First-principles data

We ran r2SCAN with HSE06 band edges on H_i in Nb1 O4 Sb1 (space group Pna21) (optimal growth conditions for forming the defect) and found that its formation energy at the VBM for charge state +1 is -1.48 eV and its formation energy at the VBM for charge state -1 is 4.50 eV.
When a (31-1)-oriented Bi4 Mn1 S7 surface (space group C2/m) (terminated by S over Bi) is calculated with r2SCAN, the outward shift δz of outer S atoms with respect to mid-slab is -0.05 angstrom.
When a randomly mixed alloy of Ge0.933Mg0.067Te (space group R3m) is calculated with HSE06, the calculated E_g is 0.9 eV.
When the (001) surface of MgZnSi2P4 (space group I-4) (ending in half a plane of P over ZnSi, from the bulk band edges) is calculated with r2SCAN, the electron affinity (EA) is 4.5 eV.
When F on O's site next to interstitial O in β-Ga2O3 (space group C2/m) is calculated with HSE06 (remark: the host may rearrange around F_O–O_i(+2)), the binding energy E_b (F_O^{+1} + O_i^{+1} → (F_O–O_i)^{+2}, positive if bound) is -0.18 eV.
When Sc_Mg in MgAl2O4 spinel (space group Fd-3m) (optimal growth conditions for forming the defect) is calculated with r2SCAN with HSE06 band edges (remark: further charges may be stable), the formation energy at the VBM for charge state +1 is -4.04 eV.
We ran r2SCAN on ScAlO3 perovskite (space group Pnma) and found that its V/N is 9 Å³ per atom. Measurements on ScAlO3 (Pnma) find a volume of 9.30 Å³/atom (283 K, diffraction).
We ran r2SCAN on the (121) surface of YbAu4 (space group I4/m) (ending in YbAu4 over YbAu4) and found that its outward shift δz of outer Au atoms with respect to mid-slab is 0.00 angstrom and its outward shift δz of outer Yb atoms with respect to mid-slab is 0.10 angstrom.
When Ga_Al in ordered Ga0.25Al0.75Sb (space group P-43m) (optimal growth conditions for forming the defect) is calculated with r2SCAN+rVV10 with HSE06 band edges, the midgap formation energy is -0.02 eV.
We ran r2SCAN with HSE06 band edges on O_i in double perovskite La2MgPtO6 (optimal growth conditions for forming the defect) (remark: further charges may be stable) and found that its midgap formation energy is 2.88 eV.
When a randomly mixed alloy of V0.25Nb0.75Pt2 (space group Immm) is calculated with r2SCAN, the mean nearest-neighbour V–V distance is 2.65 angstrom, the average V–Nb bond length is 2.75 angstrom, the average V–Pt bond length is 2.78 angstrom, the mean nearest-neighbour Nb–Nb distance is 2.84 angstrom and the average Nb–Pt bond length is 2.80 angstrom.
We ran r2SCAN+rVV10 with HSE06 band edges on Mn_Mg in Hg1 Mg2 Se3 (space group Cc) (4a site (0, 0.08, 0), most favorable growth conditions for the defect) (remark: further charges may be stable) and found that its midgap formation energy is -0.07 eV.